BaPbAl4Se4Te4 (C222), on the lattice of BaCaAl4Se4Te4; DFT-r2SCAN; average nearest-neighbour interatomic distance: 2.601 Å; mean bond length between the Pb site and its 8 nearest neighbours: 3.388 Å
Ag2CuAl5 (Cmmm, orthorhombic); DFT (LDA); DOS within ~0.2 eV of EF: 0.324 states/eV per atom
Ba2SrInO (P4/mmm, tetragonal); DFT-PBEsol; softest optical mode frequency at q = 0 (negative if unstable): 51.15 1/cm
Mn2Ni3 (R-3m, rhombohedral), -3.6% biaxial strain in the (10-10) plane, other dimensions held; DFT-r2SCAN; spin polarization near the Fermi level: -21.56 %
monoclinic bismuth oxide, +2% uniaxial strain along [100]; DFT-PBEsol; electron effective mass: 0.80 m0
HfZr5Se6 (P-62m, hexagonal); DFT-HSE06; calculated energy band gap: 0.00 eV
MnAu5Sb (P4/mmm, tetragonal); DFT-HSE06 (remark: doubtful: it includes the strain energy of another functional's geometry); formation energy per atom: -0.08 eV per atom
quaternary Heusler CrFeCoGe, -1.6% biaxial strain in the (001) plane; PBEsol+SOC; DOS within ~0.2 eV of EF: 0.749 states/eV per atom; largest atomic spin magnetic moment: 1.685 μ_B; magnitude of the largest atomic orbital magnetic moment: 0.026 μ_B
MgMnSe2 (P-4m2, tetragonal), at 1.5 GPa; TPSSh; largest atomic spin magnetic moment: 4.415 μ_B
SmRh3B (Pm-3m, cubic); DFT-PBEsol; stiffness matrix element C44: 57.69 GPa; largest atomic spin magnetic moment: 5.157 μ_B; Poisson's ratio from the Hill-averaged bulk and shear moduli: 0.322; longitudinal wave velocity of the polycrystalline aggregate: 5.200 km/s; transverse acoustic velocity vT in polycrystalline form: 2.666 km/s; Debye temperature from elastic wave velocities: 363.8 K
C4H12F4O2Se2Sn2 (P-1), -1.2% uniaxial strain along [100]; HSE06+D3 (remark: doubtful: the cell may not be fully relaxed); electron effective mass: 1.42 m0
HfTi2B4 (Immm, orthorhombic); DFT-r2SCAN; B0: 231 GPa
TiCo2B4 (Immm, orthorhombic); DFT-r2SCAN; calculated energy band gap: 0.00 eV
copper zinc germanium sulfide (Ama2, orthorhombic); DFT-PBEsol; atomic volume: 18.3 Å³ per atom
ZrMoSi (Pnma); DFT-r2SCAN; DOS within ~0.4 eV of EF: 0.437 states/eV per atom
Na2Li2RhO4 (C2/m, monoclinic); DFT-HSE06; magnetic moment: 0.11 Bohr magnetons per atom
InGa2AlAs4 (I-4); DFT-PBEsol; atomic volume: 24.0 Å³ per atom
Cu3NbS4 (I-42m), on the lattice of Cu3NbSe4; DFT-r2SCAN; stiffness matrix element C33: 59.49 GPa; stiffness matrix element C44: 24.74 GPa; Poisson's ratio from the Hill-averaged bulk and shear moduli: 0.233; longitudinal wave velocity of the polycrystalline aggregate: 4.008 km/s; transverse acoustic velocity vT in polycrystalline form: 2.366 km/s; Debye temperature from elastic wave velocities: 279.4 K
In5AlAs4Sb2 (P3m1); DFT-PBEsol; formation energy per atom: -0.15 eV per atom
GaB3N3P (Amm2); DFT-PBEsol; refractive index at a wavelength of 193 nm: 1.425; extinction coefficient at 193 nm: 1.456
W10O29 (P2/m, monoclinic), +2.4% shear strain between [001] and [010]; DFT-PBEsol (remark: doubtful: the cells may differ in a second way, such as a distortion that only some of them made, so their differences needn't come from the stated change); strain-induced change in total energy: 1.332 meV atom⁻¹
Sr2IrH5 (I4mm); mBJ; hole eff. mass (directional harmonic avg.): 1.269 m0
ferroelectric orthorhombic zirconia, +1.5% biaxial strain in the (010) plane; DFT-r2SCAN; atomic volume: 11.6 Å³ per atom; vs experiment: unstrained ZrO2 (Pca21): volume 11.28 Å³/atom (diffraction)
MnFeCo6Ga4 (I4/mmm, tetragonal); DFT-PBEsol; atomic volume: 11.4 Å³ per atom